DFT results

## alpha-PbO2-type SnO2 [Pbcn]
HSE results
calculated bandgap energy: 3.16 eV
lab value: SnO2 (Pbcn): band gap = 3.74 eV (film, optical transmission)

## Ti5Ag3 [P-4m2]
vdW-DF results
magnetization M: 0.20 Bohr magnetons per atom

## MoCu3 [Pmm2]
HSE results
remark: doubtful: it includes the strain energy of another functional's geometry
formation energy per atom: 0.37 eV/atom

## SnGeSi4 [Imm2], at 0.5 GPa
M05-2X results
calculated bandgap energy: 2.64 eV

## SO3 [Pnna]
r²SCAN results
lowest optical phonon frequency at Γ (imaginary shown as negative): 143.8 1/cm
orientation-averaged phonon thermal conductivity at 300 K: 12.94 W m⁻¹ K⁻¹
mean κ_lat of the monoisotopic crystal at T = 300 K: 12.96 W m⁻¹ K⁻¹

## NaScCuAgCl6 [R3]
r²SCAN results
remark: doubtful: the cell and its end members may not have kept one structure
formation energy referenced to the R3 phases of NaScAg2Cl6 and NaScCu2Cl6: 6.918 meV per atom

## In4NP2Bi [Pmm2]
r²SCAN results
mean atomic volume: 25.5 A^3/atom

## Sr4TeS3 [Pm-3m]
vdW-DF3-opt1 results
formation energy per atom: -2.17 eV/atom

## LaOs2Si2 [I4/mmm]
BEEF-vdW results
density of electronic states g(E) within roughly 0.2 eV on either side of the Fermi level: 0.522 states/eV per atom

## Al4P3Sb [Amm2], -1% uniaxial strain along [100]
GGA-PBEsol results
longest Sb bond length in the first coordination shell: 2.577 angstrom
mean strain normal to the load axis: 0.256 %

## In4SnO8 [C2/m], -2.4% uniaxial strain along [001]
HSE results
calculated bandgap energy: 2.74 eV

## Cs3Tl2InO6 [C2/m]
r²SCAN+D3(BJ)-ATM results
calculated bandgap energy: 1.66 eV

## SnCdSeTe [Pm], on the lattice of SnGeSeTe
SevenNet-l3i5 (machine-learned potential) results
lowest optical phonon frequency at Γ (imaginary shown as negative): 29.22 1/cm

## PdSn [P2_13]
r²SCAN results
mean atomic volume: 18.7 A^3/atom
lab value: PdSn (Pnma): volume = 18.74 Å³/atom (diffraction)

## CdNiSnSe4 [I-4], on the lattice of CdZnSnSe4
GGA-PBEsol results
density of electronic states g(E) within roughly 0.2 eV on either side of the Fermi level: 0.634 states/eV per atom
spin polarisation near the Fermi level: -63.21 %
largest atomic spin magnetic moment: 1.028 Bohr magnetons

## B3N2As [I-4m2], at 5 GPa
r²SCAN results
mean atomic volume: 8.0 A^3/atom